Mg2CoNb2O8 in C2/c / r2SCAN / mean atomic volume 11.0 A^3/atom
Sn2AgTe3 in Immm / r2SCAN / mean atomic volume 29.2 A^3/atom
BaAu3Cd2 in Pnma / r2SCAN / mean atomic volume 24.9 A^3/atom
Nb5Sr2O9 in P4/mmm / r2SCAN / mean atomic volume 13.0 A^3/atom; vs experiment: volume = 12.90 Å³/atom (293 K, diffraction)
TaSbO4 in Pnna / r2SCAN / mean atomic volume 13.7 A^3/atom; vs experiment: volume = 13.37 Å³/atom (diffraction)
In2ZnGeAs4 in I-42m / r2SCAN+rVV10 / mean atomic volume 25.1 A^3/atom
ThRu2Si2 in I4/mmm / r2SCAN / mean atomic volume 17.3 A^3/atom
FeTi2Si2 in C2/m / r2SCAN+rVV10 / mean atomic volume 13.9 A^3/atom
Cr2VTe4 in C2/m / r2SCAN / mean atomic volume 25.1 A^3/atom
Fe3Ge2 in P-6m2 / r2SCAN / mean atomic volume 13.8 A^3/atom
AlAsO3 in Pnma / HSE06 / mean atomic volume 9.8 A^3/atom
IrGaSr2O6 in C2/m / r2SCAN / mean atomic volume 11.9 A^3/atom
Co3Th4Sb8 in P-4m2 / r2SCAN+rVV10 / mean atomic volume 24.5 A^3/atom
Sc2Ra3O5I2 in I4/mmm / HSE06+D3 / mean atomic volume 21.1 A^3/atom
AgGeSiP3 in Cc / r2SCAN+rVV10 / mean atomic volume 19.9 A^3/atom
Ag2Mg3 in I4/mmm / r2SCAN / mean atomic volume 18.7 A^3/atom
CuHgMn2O6 in C2/m / HSEsol / mean atomic volume 14.0 A^3/atom
double perovskite WMgSr2O6 in I4/m / HSE06 / mean atomic volume 12.3 A^3/atom
PaNaO3 in Pm-3m / r2SCAN / mean atomic volume 16.2 A^3/atom
TiZr4N5 in I4/m / r2SCAN / mean atomic volume 11.6 A^3/atom
NiLaSi2 in Cmcm / r2SCAN / mean atomic volume 18.0 A^3/atom
Cr3Si in Pm-3n / r2SCAN / mean atomic volume 11.5 A^3/atom; vs experiment: volume = 11.81 Å³/atom (diffraction)
YIr2P in I41/amd / PBEsol / mean atomic volume 17.0 A^3/atom
AlPtBa2 in R3m / r2SCAN / mean atomic volume 38.2 A^3/atom